First-principles data

| crystal | symmetry | system | observed | theory | remark | result |
|---|---|---|---|---|---|---|
| GaInTe2 | R-3m | - | - | PBEsol | - | density of states within about 0.4 eV of the Fermi level 0.418 states/eV per atom |
| Ga4InSb5 | Cm | Vac(Ga)^× (site 4 of 4), periodic cell with 30 atoms | - | r²SCAN | - | calculated gap between filled and empty levels 0.000 eV |
| Sn2GeSSe5 | - | Sb substituting for Sn (next to 2 S and 4 Se) in a sheet, 1 in 6 | - | HSE06 | doubtful | electron affinity 5.3 eV |
| Ge2CO2 | I-4m2 | isolated sheet, 2-layer-thick film | - | PBE+D3(BJ) | - | ionization potential 7.5 eV |
| SnWSe4 | P-6m2 | In(Sn), 1-in-4 replacement | - | PBE+D3(BJ) | - | density of states within about 0.4 eV of the Fermi level 0.272 states/eV per atom |
| Si5CGe4 | Imm2 | - | - | MACE-MPA-0 (machine-learned potential) | - | lowest optical phonon at the zone centre (negative if imaginary) 73.38 cm⁻¹ |
| ZnMgF4(100) slab | P-42_1m | 7.1 Å thick film | - | HSE06@PBE | - | electron affinity 3.9 eV |
| B1 indium(III) nitride | - | - | InN (P63mc): Debye temperature 660 K (calorimetric, fit over narrow temperature range, heat capacity Debye fit) | PET-MAD-S 1.6 (machine-learned potential) | - | longitudinal speed of sound in a polycrystal 6.220 km/s; transverse speed of sound in a polycrystal 3.531 km/s; elastic Debye temperature 502.4 K |
| MgSiO3 (magnesium metasilicate) | C2/m | (100) surface, 18.5 Å thick film | - | PBEsol | - | electron affinity 3.3 eV |
| GaInLi3(11-20) slab | R3m | 4.5 Å thick film | - | PBE | - | density of states within about 0.2 eV of the Fermi level 0.328 states/eV per atom |
| Pt | Fm-3m | neutral Pt vacancy, 27-atom cell, from the pure elements | Pt (fcc, Fm-3m): vacancy formation energy 1.35 eV | GFN1-xTB (tight binding) | - | defect formation energy -0.3 eV |
| TaAsBr | R3m | - | - | PBE+D3(BJ) | - | volume 22 Å³ per atom |
| YPtBi | F-43m | neutral Pt vacancy, 24-atom cell, from the pure elements | - | LDA | doubtful: it includes the strain energy of another functional's geometry | defect formation energy 2.0 eV |
| rutile titania | P4_2/mnm | Vac(Ti)^×, periodic cell with 24 atoms | - | PW91 | - | net spin moment of the cell 4 μB; largest spin moment on one atom 0.903 μB |
| Al2Ga4N5P | P3m1 | Vac(Ga)^× (site 4 of 4), periodic cell with 36 atoms | - | r²SCAN | doubtful | density of states within about 0.4 eV of the Fermi level 0.179 states/eV per atom |
| GaInS3(11-20) slab | R3c | 12.7 Å thick film | bulk GaInS3 (P61): band gap 2.73 eV (imaging spectroscopic ellipsometry) | HSE06@PBE | - | calculated smallest direct gap 2.405 eV |